Crystal & Space group & System & Method & Theoretical bandgap energy [eV] & experiment \\
\hline
cubic TiB12 & Fm-3m & - & DFT-HSE06 & 0.00 & - \\
monoclinic C5H5FIN & P2_1/m & - & r²SCAN+D3(BJ) & 2.33 & - \\
tetragonal Ti5N4 & I4/m & cell parameters taken from Hf5N4 & DFT-r2SCAN & 0.00 & - \\
rhombohedral RuLaBa2O6 & R-3 & - & DFT-r2SCAN & 1.00 & - \\
tetragonal MgTl2Br2Cl2 & I4/mmm & - & DD-RSH-CAM & 5.50 & - \\
PdIn2F5 & P4/mmm & - & OFR2 & 0.00 & - \\
Zn4Cd6SeSTe8 & P1 & +0.5% biaxial strain in the (001) plane & DFT-r2SCAN & 1.22 & - \\
tetragonal BTO & P4mm & +1.8% [100]/[001] shear strain & WC & 1.91 & unstrained BaTiO3 (P4mm): band gap 3.2 eV \\
tetragonal VRbCsF2Br4 & I-4m2 & - & DFT-HSE06 & 2.58 & - \\
triclinic gallium niobate (GaNbO4) & P1 & - & HSE12 & 4.61 & - \\
Sc4Sb2PSe & P4/mmm & on the lattice of Sc4As2PSe & MS-PBEl & 0.00 & - \\
trigonal In2TeSe & P3m1 & - & evGW0@r²SCAN & 1.01 & - \\